Calculated properties

compound  space group  case  method  remark  atomic volume [A^3/atom]  measured
Pb2Ag2Y  I4/mmm, #139  -  SCAN+rVV10  -  24  -
calcium ferrite-type CaAl2O4  Pnma  -  PET-OMat-S (machine-learned potential)  -  10  CaAl2O4 (P21/c): volume 12.76 Å³/atom (diffraction)
ZnLiPd2Pt4Mg8  P2/m, #10  -  PBEsol  -  16  -
In2Co  Fddd, #70  -  PET-OMat-S (machine-learned potential)  -  19  volume 18.46 Å³/atom (diffraction)
Ni3Pt2CoSi6  P4mm, #99  -  PBEsol  -  12  -
Rb2LiAsF6  Fm-3m  -  PET-MAD-S 1.6+D3(BJ) (machine-learned potential)  -  14  -
CH3Cl  Cmc2_1, #36  under an applied pressure of 1.5 GPa  LDA  -  9  -
red copper oxide  Imma, #74  -  r²SCAN  -  13  Cu2O (Pn-3m): volume 12.97 Å³/atom (diffraction)
Al3Co2Ni  I4/mmm, #139  -  LDA  doubtful  11  -
FeAu2Ga  Fm-3m  -  PBEsol  not the ground state  15  -
silver(I) tricyanomethanide  Ima2, #46  -  r²SCAN+D3(BJ)  -  15  -
InAu6Sr2  Fm-3m, #225  -  PET-MAD-S 1.6 (machine-learned potential)  -  24  -
Mn5Ge2  C2/c, #15  -  r²SCAN  -  15  -
Zn2AuMgGe  I4mm, #107  -  HSE06  -  18  -
Hf7AlC2N2  Pmm2  at 12 GPa  PBEsol  -  14  -
CaPt2GeSi  P4/nmm  -  r²SCAN  -  18  -
MgCu2TiO4  I-4  -  PBEsol  -  12  -
Al3CuPtIr  Pmm2, #25  -  PET-OMat-S (machine-learned potential)  -  17  -
Pt2TiS2Se4  P-3m1, #164  -2% biaxial strain parallel to (0001)  vdW-DF-cx  -  20  -
Cd2OTe  I-42d, #122  +0.75% biaxial strain parallel to (100)  r²SCAN  -  24  -
Sn2Rh3Ba  P6/mmm, #191  -  PBEsol  -  21  -
Cu3Ni4Co  Cmmm, #65  -  PET-OMat-S (machine-learned potential)  -  11  -
TiRuAl5  P4/mmm  -  r²SCAN  -  16  -
AuPd2Te6  P-31m, #162  P-31m-type order, 67% pairs of dissimilar atoms  r²SCAN  -  25  -